Calculated properties

Formula & Space group & Case & Theory & Remark & Highest phonon wavenumber at q = 0 (without LO–TO splitting) [1/cm] & expt. \\
\hline
Sc$_{3}$P$_{2}$Se & No. 71 & keeping the Sc$_{3}$As$_{2}$Se lattice & GGA-PBEsol & without LO-TO splitting & 308 & - \\
HfIn$_{3}$N$_{4}$ & No. 221 & +1.6% biaxial strain parallel to (110) & GGA-PBEsol & without LO-TO splitting & 468 & - \\
MgZr$_{2}$Al & No. 123 & - & rVV10 & without LO-TO splitting & 296 & - \\
SiF$_{4}$ & No. 217 & - & rev-vdW-DF2 & without LO-TO splitting & 943 & - \\
GeSi$_{10}$C & No. 156 & -2% biaxial strain parallel to (0001) & GFN1-xTB (tight binding) & without LO-TO splitting & 634 & - \\
CdS & No. 186 & external pressure of 3 GPa & GGA-PBEsol & without LO-TO splitting & 315 & CdS (F-43m): highest zone-centre phonon = 246 cm⁻¹ (film, 4.1 nm, 100 K, in situ resonant Raman) \\
Sc$_{3}$Cu$_{2}$ & No. 139 & external pressure of 4 GPa & GGA-PBEsol & without LO-TO splitting & 248 & - \\
RhNiMg$_{2}$ & No. 123 & - & r²SCAN & without LO-TO splitting & 344 & - \\
Ca$_{2}$MgTe$_{2}$S & No. 71 & - & WC & without LO-TO splitting & 246 & - \\
Hf2VMo2 & R-3m & +1.2% uniaxial strain along [11-20] & GGA-PBEsol & without LO-TO splitting & 218 & - \\
Rb$_{3}$La$_{3}$S$_{3}$Te$_{2}$Se & No. 8 & keeping the K$_{3}$La$_{3}$S$_{3}$Te$_{2}$Se lattice & r²SCAN & without LO-TO splitting & 224 & - \\
Mg3Nb2O8 & C2/m & -3% uniaxial strain along [001] & HSE & without LO-TO splitting & 879 & - \\